DFT-r2SCAN gives Sc3In5 (space group Cmmm) a density of states N(E) averaged over approximately EF ± 0.2 eV of 0.512 states/eV per atom, a Voigt–Reuss–Hill shear modulus of 38.87 GPa, a Young's modulus (Voigt–Reuss–Hill average) of 98.26 GPa, a polycrystalline Poisson's ratio ν (Hill average) of 0.264, a longitudinal sound speed in the polycrystalline material of 4.306 km s⁻¹ and a transverse acoustic velocity vT in polycrystalline form of 2.439 km s⁻¹. r²SCAN+D3(BJ) gives SbOBr2I (space group C2/m) a density of states N(E) averaged over approximately EF ± 0.2 eV of 0.318 states/eV per atom. SG4 gives Mo3PtB4 (space group Pmmm) a density of states N(E) averaged over approximately EF ± 0.2 eV of 0.469 states/eV per atom. DFT-PBEsol predicts that Zr2PdSi2 (space group Immm) (at 4.5 gigapascals) has a density of states N(E) averaged over approximately EF ± 0.2 eV of 0.609 states/eV per atom. DFT-HSE06 predicts that Pd2Pt2Cu (space group Cmcm) has a density of states N(E) averaged over approximately EF ± 0.2 eV of 0.838 states/eV per atom. DFT-r2SCAN predicts that Zr6FeBi2 (space group P-62m) has a density of states N(E) averaged over approximately EF ± 0.2 eV of 0.906 states/eV per atom. revTPSS gives Cu4Ag3Sn3 (space group P3m1) a density of states N(E) averaged over approximately EF ± 0.2 eV of 0.363 states/eV per atom. DFT (LDA) predicts that 1T-TiS2 ([0001] axis strained uniaxially by +1%) has a density of states N(E) averaged over approximately EF ± 0.2 eV of 0.228 states/eV per atom, a mean magnitude of the group velocity on the Fermi surface of 3.771 10⁵ m/s, an elastic strain energy of 0.328 meV/atom and a uniaxial stress σ (positive in tension) of 0.619 GPa. r²SCAN+SOC predicts that ZrMoSe4 (space group Cm) has a density of states N(E) averaged over approximately EF ± 0.2 eV of 0.501 states/eV per atom. DFT (LDA) gives InScPt2Ga2 (space group P-3m1) (at 7.5 gigapascals) a density of states N(E) averaged over approximately EF ± 0.2 eV of 0.433 states/eV per atom. DFT-PBEsol predicts that MnAu6Ag2 (space group C2/m) (-2.4% (100) biaxial strain) has a density of states N(E) averaged over approximately EF ± 0.2 eV of 0.295 states/eV per atom, a largest atomic spin magnetic moment of 4.039 μ_B and an average in-plane stress (tensile positive) of -3.795 GPa. BEEF-vdW predicts that Mo3NP (space group Cmcm) has a density of states N(E) averaged over approximately EF ± 0.2 eV of 0.758 states/eV per atom. DFT-r2SCAN gives Bi2O2Te (space group I4/mmm) (+2.4% (100) biaxial strain) a density of states N(E) averaged over approximately EF ± 0.2 eV of 0.045 states/eV per atom, an elastic strain energy of 8.799 meV/atom and an average in-plane stress (tensile positive) of 2.922 GPa. DFT-r2SCAN gives FeGaAl (space group P42/mmc) (remark: not the ground state) a density of states N(E) averaged over approximately EF ± 0.2 eV of 0.315 states/eV per atom, a spin polarisation of the electronic states near the Fermi level of 14.42 %, a Voigt–Reuss–Hill shear modulus of 70.32 GPa, a Young's modulus (Voigt–Reuss–Hill average) of 175.5 GPa, a C11 of 257.2 GPa and a C12 of 4.75 GPa. DFT-PBEsol predicts that Sr2MnReO6 (space group Fm-3m) (at 16 gigapascals) (remark: doubtful) has a density of states N(E) averaged over approximately EF ± 0.2 eV of 0.431 states/eV per atom, a spin polarisation of the electronic states near the Fermi level of -54.71 % and a largest atomic spin magnetic moment of 1.663 μ_B. DFT-PBEsol predicts that Sc3HfCo4 (space group Pmmm) (+1.5% biaxial strain in the (001) plane, other dimensions held) has a density of states N(E) averaged over approximately EF ± 0.2 eV of 0.499 states/eV per atom, a spin polarisation of the electronic states near the Fermi level of 37.09 %, a largest atomic spin magnetic moment of 0.534 μ_B, an elastic strain energy of 5.868 meV/atom and an average in-plane stress (tensile positive) of 4.494 GPa. DFT-HSE06 predicts that LaYSbBi (space group R3m) (+1% uniaxial strain along [11-20]) has a density of states N(E) averaged over approximately EF ± 0.2 eV of 0.095 states/eV per atom, an elastic strain energy of 0.735 meV/atom and a uniaxial stress σ (positive in tension) of 0.712 GPa. DFT-PBEsol predicts that PdAu3Sn6 (space group P3m1) (-1.6% (0001) biaxial strain) (remark: doubtful: the average over energy may be far from the value at the Fermi level itself, and can even change the other way) has a density of states N(E) averaged over approximately EF ± 0.2 eV of 0.422 states/eV per atom. DFT-PBEsol gives RuTi3Al4 (space group P4/mmm) a density of states N(E) averaged over approximately EF ± 0.2 eV of 0.906 states/eV per atom, a Voigt–Reuss–Hill shear modulus of 56.33 GPa, a Young's modulus (Voigt–Reuss–Hill average) of 148.9 GPa, a C11 of 190.3 GPa, a C12 of 102.3 GPa and a C13 of 128.1 GPa. DFT-PBEsol gives IrPt3 (space group Pm-3m) (remark: doubtful) a density of states N(E) averaged over approximately EF ± 0.2 eV of 1.558 states/eV per atom and a mean magnitude of the group velocity on the Fermi surface of 3.281 10⁵ m/s. DFT-PBEsol gives Sr3Fe2O5 (space group Cmmm) a density of states N(E) averaged over approximately EF ± 0.2 eV of 0.468 states/eV per atom, a spin polarisation of the electronic states near the Fermi level of -68.76 % and a largest atomic spin magnetic moment of 2.614 μ_B. Measurements on Sr3Fe2O5 (Immm) find an ordered moment of 2.76 μB (for Fe, at 1.4 K, by neutron diffraction, on a powder). WC gives Y3AuZn2Al3 (space group P-62m) a density of states N(E) averaged over approximately EF ± 0.2 eV of 0.490 states/eV per atom. DFT (LDA) gives RhPdNi2Ge2 (space group P4mm) ([100] axis strained uniaxially by +0.75%) a density of states N(E) averaged over approximately EF ± 0.2 eV of 0.401 states/eV per atom. LDA (VWN) gives WN (space group P63mc) a density of states N(E) averaged over approximately EF ± 0.2 eV of 0.701 states/eV per atom and a mean magnitude of the group velocity on the Fermi surface of 3.924 10⁵ m/s. DFT-PBEsol predicts that BaPd2O3 (space group Cmmm) has a density of states N(E) averaged over approximately EF ± 0.2 eV of 0.546 states/eV per atom. DFT-r2SCAN gives V2NbB4 (space group Immm) (on the lattice of Zr2NbB4) a density of states N(E) averaged over approximately EF ± 0.2 eV of 0.507 states/eV per atom. vdW-DF-C09 gives TaIr3Ga2 (space group P4/mmm) (at 5 gigapascals) a density of states N(E) averaged over approximately EF ± 0.2 eV of 0.286 states/eV per atom. vdW-DF-cx predicts that Ta2SnS4Se2 (space group P3m1) (+2.4% (0001) biaxial strain) has a density of states N(E) averaged over approximately EF ± 0.2 eV of 0.725 states/eV per atom. r²SCAN+D3(BJ) gives TiSn2S2Te2Se2 (space group C2/m) (-3% (100) biaxial strain) a density of states N(E) averaged over approximately EF ± 0.2 eV of 0.271 states/eV per atom and an average in-plane stress (tensile positive) of -1.769 GPa. r²SCAN+D3(BJ) gives Ni2S3 (space group R-3m) (at 4.5 GPa) a density of states N(E) averaged over approximately EF ± 0.2 eV of 0.325 states/eV per atom. DFT (LDA) predicts that TaAu5 (space group P4/mmm) has a density of states N(E) averaged over approximately EF ± 0.2 eV of 0.467 states/eV per atom. rMS-RPBEl gives BaHgSi (space group P63/mmc) a density of states N(E) averaged over approximately EF ± 0.2 eV of 0.287 states/eV per atom.